crystal & symmetry & case & method & remark & result & experiment \\
\hline
cubic nickel & Fm-3m & - & r²SCAN & - & mean atomic volume 10.5 Å³/atom & volume = 10.94 Å³/atom (293 K, diffraction) \\
orthorhombic Mg3SeTe2 & Imm2 & uniaxial strain ε = +1.5% along [100] & GGA-PBEsol & - & lowest Γ-point phonon frequency excluding acoustic modes (imaginary reported as negative) 50.51 cm⁻¹; average electronic part of the relative permittivity 5.393 & - \\
orthorhombic Pb2SbNbO6 & Pmm2 & - & vdW-DF-cx & - & calculated lowest direct bandgap 1.312 eV & - \\
cubic Cs2TlInF6 & Fm-3m & - & PET-OMAD-S (machine-learned potential) & - & mean atomic volume 20.9 Å³/atom & - \\
monoclinic InScAl2O6 & P21/c & (001) biaxial strain, ε = +1% & GGA-PBE & - & mean atomic volume 11.4 Å³/atom & - \\
VO2 & I4/mmm & +0.5% biaxial strain in the (100) plane & r²SCAN & - & c-axis lattice parameter 5.822 Å; D_calc 1.964 g/cm^3; average nearest-neighbor distance 1.769 Å; smallest first-neighbour distance of vanadium 1.768 Å; maximum distance from V to its first-shell neighbors 1.772 Å; strain along the (100) plane normal -1.179 % & unstrained VO2 (P21/c): density = 4.65 g/cm³ (specific gravity) \\
Pt2SSe3 & - & 2D form, +2% equibiaxial in-plane strain & GGA-PBEsol & doubtful & ionization energy 5.62 eV & - \\
monoclinic Mn4O3F9 & C2 & - & PBE+U & - & largest atomic spin magnetic moment 3.850 μB & - \\
orthorhombic ZrHf7Si8 & Pmmm & - & DFT-LDA & doubtful: it includes the strain energy of another functional's geometry & formation energy -0.55 eV atom⁻¹ & - \\
ScGe2SbTe5 & P3m1 & -1.6% uniaxial strain along [1-100] & rev-vdW-DF2 & - & mean atomic volume 28.9 Å³/atom & - \\
monoclinic K5SnAs3 & P21/c & (001) biaxial strain, ε = -0.5% & GGA-PBEsol & - & a-axis length 9.161 Å; unit-cell parameter b 8.216 Å; c-axis lattice parameter 17.75 Å; D_calc 3.116 g/cm^3; average nearest-neighbor distance 3.017 Å; smallest first-neighbour distance of arsenic 2.633 Å & K5SnAs3 (P21/c): a = 9.219 Å (single crystal, 293 K, single-crystal X-ray diffraction, on the paper's own axes) \\
Na2CO3 & C2/m & +3% biaxial strain in the (001) plane, other dimensions held & mBJ & doubtful & orientationally averaged effective hole mass (harmonic average) 4.956 m₀ & - \\
monoclinic HfTi5C3N3 & Cm & (100) biaxial strain, ε = +1.2% & AM05 & - & density of electronic states g(E) within roughly 0.4 eV on either side of the Fermi level 0.317 states/eV per atom & - \\
Ba4V3O10 & Fmm2 & - & PBE+U & - & formation energy -2.91 eV atom⁻¹ & - \\
vanadium(IV) selenide & - & 2D form & HSEsol & - & magnetic moment per atom 0.37 μB/atom & - \\
trigonal Pb3GeSn2 & P3m1 & - & GGA-PBE & - & density of electronic states g(E) within roughly 0.2 eV on either side of the Fermi level 0.208 states/eV per atom & - \\
trigonal YScInN3 & P3m1 & uniaxial strain ε = -1% along [0001] & GGA-PBEsol & - & a-axis length 3.329 Å; c-axis lattice parameter 7.870 Å; D_calc 6.390 g/cm^3; average nearest-neighbor distance 2.303 Å; smallest first-neighbour distance of scandium 2.249 Å; maximum distance from Sc to its first-shell neighbors 2.314 Å & - \\
Li2NiIn & F-43m & - & SevenNet-0 (machine-learned potential) & - & mean atomic volume 15.2 Å³/atom & - \\
tetragonal BaPdO2 & P4/mmm & - & MACE-MPA-0 (machine-learned potential) & - & bulk modulus B0 84 GPa & - \\
trigonal SiGe & P-3m1 & ε_biax = +2.4% in the (11-20) plane, all other strains zero & GFN1-xTB (tight binding) & without LO-TO splitting & ω_max(Γ) 401 cm⁻¹ & Si0.5Ge0.5 (diamond-type random alloy, Fd-3m): highest zone-centre phonon = 490 cm⁻¹ (film, 300 K, Raman scattering) \\
trigonal KZnLaH6 & P3m1 & applied [0001]–[1-100] shear of +4.5% & GGA-PBEsol & without LO-TO splitting & ω_max(Γ) 1310 cm⁻¹ & - \\
B2 NiMn & Pm-3m & - & GGA-PBEsol & - & mean atomic volume 11.8 Å³/atom & volume = 13.23 Å³/atom (diffraction) \\
chalcopyrite magnesium germanium diarsenide & - & - & GGA-PBEsol & - & effective mass of electrons 0.07 m₀ & - \\
trigonal Ga2SbAs & P3m1 & P3m1 ordering, 38% unlike pairs & GGA-PBEsol & - & formation energy -0.17 eV atom⁻¹ & - \\
rhombohedral MgInAlO4 & R3m & uniaxial strain ε = +1.2% along [0001] & SevenNet-l3i5 (machine-learned potential) & - & mean atomic volume 11.6 Å³/atom & - \\
Mg4CuO5 & I4/m & - & MACE-MPA-0 (machine-learned potential) & - & formation energy -2.36 eV atom⁻¹ & - \\
hexagonal CaAgAs & P-62m & (0001) biaxial strain, ε = +0.8% & PET-MAD-S 1.6 (machine-learned potential) & without LO-TO splitting & ω_max(Γ) 234 cm⁻¹ & - \\
monoclinic La2LuScO6 & Pm & - & WC & - & calculated lowest direct bandgap 3.610 eV & - \\
orthorhombic Ba3SrSn4O12 & Pmm2 & uniaxial strain ε = +2.4% along [100] & GGA-PBEsol & - & a-axis length 5.942 Å; unit-cell parameter b 8.148 Å; c-axis lattice parameter 5.795 Å; D_calc 6.904 g/cm^3; average nearest-neighbor distance 2.187 Å; smallest first-neighbour distance of strontium 2.597 Å & - \\
TaMo3N2 & C2/m & - & PET-OMat-S (machine-learned potential) & - & mean atomic volume 12.5 Å³/atom & - \\
CrFeBr4 & - & 2D form & GGA-PBEsol & not the ground state & magnetic moment per atom 1.22 μB/atom & - \\
trigonal SnSi5C4Ge2 & P3m1 & uniaxial strain ε = +1.2% along [1-100] & GFN1-xTB (tight binding) & - & density of electronic states g(E) within roughly 0.4 eV on either side of the Fermi level 0.114 states/eV per atom; strain energy per atom 1.113 meV atom⁻¹; uniaxial tensile stress (negative in compression) 2.084 GPa & - \\